DFT results

Ca3InN3 (Cmcm), (001) surface, 12.5 Å film / r2SCAN+rVV10 / electron affinity: 3.1 eV
tin monosulfide (SnS) (I4/m), (100) surface plane, 5.5 Å film / DFT-PBEsol / electron affinity: 4.0 eV [experiment: SnS (orthorhombic (GeS-type, Pnma)): electron affinity 3.78 eV ((100) face, photoemission plus optical absorption)]
SnSe (I4/mmm), (110) surface, 6.0 Å film / DFT-r2SCAN / electron affinity: 3.9 eV [experiment: SnSe (orthorhombic (GeS-type, Pnma)): electron affinity 4.03 eV ((100) face, photoemission plus optical absorption)]
As3GaIn4Sb2(010) surface (Cm), 4.4 Å film / PBEsol+D3(BJ) / electron affinity: 3.6 eV
zirconium diselenide (ZrSe2) (Pca2_1), (100) surface plane, 6.7 Å film / HSE06@PBE / electron affinity: 2.9 eV [experiment: ZrSe2 (P-3m1): electron affinity 5.02 eV ((001) face, photoemission threshold minus known band gap)]
ClFeO2Sr(100) surface (C2/m), 9.5 Å film / DFT-r2SCAN (remark: not the ground state) / electron affinity: 4.8 eV
barium titanate (BaTiO3) (C2/c), (001) surface plane, 5.9 Å film / DFT-r2SCAN / electron affinity: 1.4 eV [experiment: BaTiO3 (phase not stated): electron affinity 3.82 eV (conduction band minimum relative to vacuum)]
SrTiO3 (R-3), (11-20) surface, 5.4 Å film / DFT-r2SCAN / electron affinity: 2.1 eV [experiment: SrTiO3 (perovskite, Pm-3m): electron affinity 4.1 eV (single crystal)]
La2YIn3Te6 (C2/m), (010) surface, 20.0 Å film / BEEF-vdW / electron affinity: 3.3 eV
AlGaP2(100) surface (C2/m), 19.3 Å film / DFT (LDA) / electron affinity: 4.3 eV
Pb2S3Se3Sn4(110) surface (P2/m), 7.2 Å film / r2SCAN+rVV10 / electron affinity: 4.4 eV
SbS2 (C2/m), sheet, 2 layers / HSE06+D3 / electron affinity: 3.2 eV
Cd2S2TeZn(010) surface (Cm), 8.3 Å film / DFT-HSE06 / electron affinity: 3.6 eV
GaInSe3 (Cmc2_1), nanosheet, 2 layers / DFT (LDA) / electron affinity: 5.1 eV
In2SeTe (Cm), nanosheet, 1 layer / r2SCAN+D4 (remark: doubtful) / electron affinity: 3.7 eV
Cs2PdTe2(010) surface (Immm), 16.4 Å film / DFT (LDA) / electron affinity: 3.3 eV
CsLiPbSe2, film with its surfaces parallel to the (001) planes, about 10 Å thick (on the ordered crystal's own axes) / DFT-PBEsol / electron affinity: 2.3 eV
AsCoO6Sr(11-20) surface (P312), 4.9 Å film / DFT-PBEsol / electron affinity: 6.2 eV
Sc2InN3 (Pmmn), (100) surface, 9.6 Å film / DFT-r2SCAN / electron affinity: 3.7 eV
Cd2MgSe2Te(11-20) surface (P3m1), 4.4 Å film / DFT-HSE06 / electron affinity: 3.2 eV
orthorhombic perovskite zinc metagermanate(001) surface, 7.5 Å film / DFT-r2SCAN / electron affinity: 5.3 eV
inverse trirutile Cr2O6W(100) surface (P4_2/mnm), 9.1 Å film / DFT-PBEsol (remark: not the ground state) / electron affinity: 5.3 eV
Y2NiZnO6 (R-3), (11-20) surface, 5.4 Å film / r2SCAN+rVV10 / electron affinity: 5.8 eV
tin(II) monofluorophosphate (SnPO3F) (P2_1/c), nanosheet, 2 layers / rVV10 / electron affinity: 3.4 eV